Calculated properties

Task: estimate the MACE-MPA-0 (machine-learned potential) result for Ba4SrZr5O15 (space group Cmmm).
Answer: volume 15.3 Å³/atom

Task: estimate the DFT-PBE result for monoclinic tantalum niobium nitride (TaNb2N3) (space group C2/m).
Answer: volume 10.8 Å³/atom

Task: estimate the DFT-PBE result for monoclinic lithium silver nickel oxide (LiAgNi2O4) (space group P2/m).
Answer: volume 10.0 Å³/atom

Task: estimate the PET-OMAD-S (machine-learned potential) result for monoclinic cobalt titanium nickel germanide (CoTiNi2Ge4) (space group Pm) (+2% biaxial strain in the (100) plane).
Answer: volume 14.1 Å³/atom

Task: estimate the PET-OMat-S+D3(BJ) (machine-learned potential) result for monoclinic W4Se7Te (space group Cm) (-2.4% biaxial strain in the (100) plane).
Answer: volume 19.9 Å³/atom

Q: What does DFT-PBE give for Hf2HF (space group P-4m2) (at 6 GPa)?
A: The volume is 13.6 Å³/atom.

Task: estimate the DFT-PBEsol result for hexagonal TaCu intermetallic (space group P-6m2).
Answer: volume 15.0 Å³/atom

Task: estimate the revPBE+D3(BJ) result for AlB5P6 (space group P-6m2).
Answer: volume 15.6 Å³/atom

Q: What does PET-MAD-S 1.6 (machine-learned potential) give for tetragonal Zn5S2Se2Te (space group I4mm)?
A: The volume is 20.0 Å³/atom.

Q: What does DFT-PBEsol give for Y2Sc5GaN8 (space group C222)?
A: The volume is 11.8 Å³/atom.

Task: estimate the PET-OMAD-S (machine-learned potential) result for trigonal Te2MoO9 (space group P-3m1) (at 5 GPa).
Answer: volume 14.0 Å³/atom

Q: What does MACE-MPA-0 (machine-learned potential) give for Ti2InN MAX phase?
A: The volume is 14.6 Å³/atom.

Task: estimate the DFT-PBEsol result for cubic GdFe2 intermetallic (space group F-43m).
Answer: volume 15.1 Å³/atom

Task: estimate the SCAN result for monoclinic W2V2Ge3Si5 (space group Pm).
Answer: volume 13.5 Å³/atom

Q: What does DFT-PBEsol give for wurtzite AlP?
A: The volume is 20.5 Å³/atom.

Q: What does DFT-PBEsol give for monoclinic tungsten iridium oxide (WIr3O8) (space group C2/m)?
A: The volume is 10.8 Å³/atom.

Task: estimate the SevenNet-l3i5 (machine-learned potential) result for rhombohedral sodium tantalum niobium oxide (Na2TaNbO6) (space group R3).
Answer: volume 13.4 Å³/atom

Task: estimate the PBE+U result for Cd2V3O8 (space group C2/m).
Answer: volume 12.4 Å³/atom

Q: What does PET-OMAD-S+D3(BJ) (machine-learned potential) give for cubic SrHF (space group F-43m) (-1.5% biaxial strain in the (001) plane)?
A: The volume is 15.3 Å³/atom.

Task: estimate the SevenNet-0 (machine-learned potential) result for tetragonal InBAl2N4 (space group P-42m).
Answer: volume 10.5 Å³/atom

Task: estimate the SevenNet-l3i5 (machine-learned potential) result for tetragonal cadmium aluminum thallium telluride (CdAlTlTe4) (space group I-4).
Answer: volume 35.7 Å³/atom

Q: What does SevenNet-0 (machine-learned potential) give for orthorhombic Co2Ni2SbAs3 (space group Pmm2) (at 20 GPa)?
A: The volume is 13.4 Å³/atom.

Q: What does DFT (LDA) give for tetragonal yttrium niobium oxide (YNbO4) (space group P-4m2)?
A: The volume is 11.0 Å³/atom.
In the lab, YNbO4 (C2/c) shows a volume of 12.36 Å³/atom (diffraction).

Q: What does DFT-PBE give for α-B2O3?
A: The volume is 9.3 Å³/atom.
Experiment gives it a volume of 9.05 Å³/atom (diffraction).

Task: estimate the GFN1-xTB (tight binding) result for tetragonal tin germanide (SnGe) (space group I-4m2) (+1.6% biaxial strain in the (001) plane).
Answer: volume 28.8 Å³/atom

Task: estimate the AM05 result for trigonal lanthanum lutetium oxide (LaLuO3) (space group P3m1) (+1.6% uniaxial strain along [0001]).
Answer: volume 14.3 Å³/atom

Task: estimate the SevenNet-l3i5 (machine-learned potential) result for rhombohedral Ag2HCl (space group R-3m).
Answer: volume 16.0 Å³/atom

Q: What does PET-MAD-S 1.6 (machine-learned potential) give for monoclinic titanium platinum iridium silicide (TiPtIr2Si4) (space group Pm)?
A: The volume is 15.0 Å³/atom.

Task: estimate the DFT-PBEsol result for monoclinic zirconium tantalum carbide (Zr2Ta5C7) (space group C2/m) (+1.6% uniaxial strain along [001]).
Answer: volume 11.5 Å³/atom

Task: estimate the DFT-PBEsol result for Cd5SeTe4 (space group R3m) (+0.8% biaxial strain in the (0001) plane).
Answer: volume 33.3 Å³/atom

Q: What does PET-OMat-S (machine-learned potential) give for hexagonal cobalt germanide (Co2Ge) (space group P6_3/mmc) (at 16 GPa)?
A: The volume is 10.8 Å³/atom.

Q: What does DFT-PBE give for TaWCo6 (space group P-6m2)?
A: The volume is 11.7 Å³/atom.